DFT results

LaTaO4 (lanthanum tantalate) (P-4m2, no. 115) was studied in AM05, where its volume equals 12.4 Å³ per atom. In experiments on LaTaO4 (Cmc21), the volume is 13.70 Å³/atom (diffraction).
rock-salt lead(II) telluride (Fm-3m, no. 225) (at 1.5 GPa) was studied in RPBE, where its volume equals 35.1 Å³ per atom. When PbTe (Fm-3m) at ambient pressure is measured, the volume is 29.18 Å³/atom (diffraction).
Within DFT-PBEsol, Hf2ZrNbO8 (Amm2, no. 38) (+0.75% uniaxial strain along [100]) is found to have a volume of 10.8 Å³ per atom.
Within DFT (r2SCAN), CsCl-type PdMg (Pm-3m, no. 221) is found to have a volume of 15.8 Å³ per atom. Experimentally, it has a volume of 15.19 Å³/atom (diffraction).
Ag5CuSn2 (Pmm2) (+0.75% uniaxial strain along [100]) was studied in MACE-MPA-0 (machine-learned potential), where its volume equals 18.7 Å³ per atom.
trirutile-type lithium hexafluorotitanate (-1.5% biaxial strain in the (001) plane) was studied in DFT-PBEsol, where its volume equals 10.4 Å³ per atom. In the lab, unstrained Li2TiF6 (P42/mnm) shows a volume of 10.64 Å³/atom (diffraction).
Within rVV10, TlPbI3 (thallium lead iodide) (Pm-3m, no. 221) is found to have a volume of 49.7 Å³ per atom. Experiment gives TlPbI3 (Cmcm) a volume of 40.81 Å³/atom (diffraction).
Ga2AlAs3 (Cm, no. 8) (-1.5% uniaxial strain along [100]) was studied in DFT-PBE, where its volume equals 23.7 Å³ per atom.
Within DFT-PBEsol, Mn6AuAlC2 (P4/mmm, no. 123) is found to have a volume of 11.1 Å³ per atom.
cubic stannic oxide (Pa-3, no. 205) (+1% biaxial strain in the (111) plane) was studied in rigid-ion Morse (force field), where its volume equals 11.2 Å³ per atom. As measured, unstrained SnO2 (P42/mnm) has a volume of 11.97 Å³/atom (diffraction).
ZrSi3O8 (P3, no. 143) (-0.8% uniaxial strain along [0001]) was studied in PET-OMAD-S (machine-learned potential), where its volume equals 18.5 Å³ per atom.
Mg2TlAl (F-43m, no. 216) was studied in PET-MAD-S 1.6 (machine-learned potential), where its volume equals 22.3 Å³ per atom.
Within PBE+D3(BJ), TiS2 (titanium(IV) sulfide) (P-3m1, no. 164) (+1.5% biaxial strain in the (0001) plane) is found to have a volume of 18.4 Å³ per atom. Measurements on unstrained TiS2 (P-3m1) find a volume of 19.14 Å³/atom (diffraction).
Within DFT-PBEsol, TiNb (Pm-3m, no. 221) is found to have a volume of 16.7 Å³ per atom.
Cd5SSe4 (I-4m2, no. 119) was studied in PET-OMAD-S (machine-learned potential), where its volume equals 27.4 Å³ per atom.
Within DFT-PBE, ErZrFe2Zn (P4_2/mnm, no. 136) is found to have a volume of 17.6 Å³ per atom.
Within MACE-MPA-0 (machine-learned potential), Ca6CP2Te (P4/mmm, no. 123) is found to have a volume of 30.1 Å³ per atom.
LaAlO3 (lanthanum aluminum oxide) (I4/mcm, no. 140) (+3% uniaxial strain along [001]) was studied in DFT-PBE, where its volume equals 11.3 Å³ per atom. As measured, unstrained LaAlO3 (Pm-3m) has a volume of 11.08 Å³/atom (diffraction).
Within DFT-PBEsol, Cu4OCl2 (I4/mmm, no. 139) is found to have a volume of 14.4 Å³ per atom.
Within DFT (r2SCAN), Mg5ZnTe6 (P31m, no. 157) is found to have a volume of 32.8 Å³ per atom.
FeNi2O4 (Fd-3m, no. 227) was studied in SevenNet-l3i5 (machine-learned potential), where its volume equals 10.4 Å³ per atom.
Within DFT-PBEsol, Sr (C2/m) is found to have a volume of 52.1 Å³ per atom. Measurements on Sr (Fm-3m) find a volume of 56.32 Å³/atom (diffraction).
Within DFT-PBE, BaCdBiF (P4/nmm, no. 129) (+2% uniaxial strain along [001]) is found to have a volume of 27.9 Å³ per atom.
Zn2STe (P3m1, no. 156) was studied in DFT-PBEsol, where its volume equals 23.5 Å³ per atom.